DFT results

rhombohedral SrSnN₂ [R3̄m] by hybrid DFT (HSE06) → calculated smallest direct band-gap energy E_g,dir 2.24 eV, calculated band gap including spin-orbit coupling 2.24 eV
ZnCoS2 [I-42d] by r2SCAN+rVV10 → mass density 4.21 g/cm3, decomposition energy ΔE_d (compound minus competing phases) 17 meV per atom, cohesive energy per atom 3.92 eV/atom
orthorhombic Zn₃BeS₄ [Pmn2₁] by r2SCAN+rVV10 → V/N 18.0 A^3/atom
hexagonal NiPt₂GaSb₂ [P6₃/mmc] by DFT (r2SCAN) → mass density 11.57 g/cm3, decomposition energy ΔE_d (compound minus competing phases) 47 meV per atom, cohesive energy per atom 4.46 eV/atom, electronic DOS g(E_F) 0.42 per eV per atom
Cd2ZnSe3 [Imm2] by r2SCAN+rVV10 → B_0 58 GPa
monoclinic Mg₃HgS₂Br₄ [C2/m] by a hybrid's calculation of manganese's light (HSE06 ΔSCF on r2SCAN+U's structure, scaled to measurement) → E_em(Mn²⁺) 1.64 eV
monoclinic TaCu₃Po₃Se [Cm] by DFT (r2SCAN) → B_0 44 GPa
tetragonal CoPd₇ [I4/mmm] by DFT (r2SCAN) → mass density 11.43 g/cm3, decomposition energy ΔE_d (compound minus competing phases) 11 meV per atom, cohesive energy per atom 4.19 eV/atom, electronic DOS g(E_F) 1.01 per eV per atom
tetragonal KCrP [P4/nmm], compare: mixture by RPBE → GGA-RPBE atomic volume 30.17 A^3/atom, RPBE enthalpy of formation ΔH_f at 0 K -0.372 eV/atom, maximum local magnetic moment (RPBE) 2.16 μB
triclinic Sr₂₄MnNbW₆N₃₂ [P1], gap: own, wavelength: 589, thickness: 500 by r2SCAN with independent particles and r2SCANh's gap, where absorption reaches 1 per μm (remark: 0.52 eV above the gap) → threshold energy hν for an absorption coefficient of 1 per micron 2.16 eV
TaGa3 [P6/mmm], (10-11) surface by DFT (r2SCAN) → surface formation energy 0.98 J/m^2
rhombohedral InTi₄N₅ [R3̄m] by DFT (r2SCAN) → V/N 11.0 A^3/atom
tetragonal SrThCu₂Ge₂N₂ [P4mm] by DFT (PBEsol) → magnetic moment 0.00 μB per atom
Cd5Zn(SH)S5Cl [Cmc21], (010) surface by r2SCAN+rVV10 → semi-local DFT ionization potential (IP) 7.06 eV, χ (semilocal DFT) 5.26 eV
TaVHgC [P-3m1] by DFT (r2SCAN) → mass density 12.68 g/cm3, decomposition energy ΔE_d (compound minus competing phases) 73 meV per atom, cohesive energy per atom 5.58 eV/atom, electronic DOS g(E_F) 0.43 per eV per atom
trigonal Cd₃W₄Se₈Cl₆ [P312] by DFT (r2SCAN) → magnetic moment 0.00 μB per atom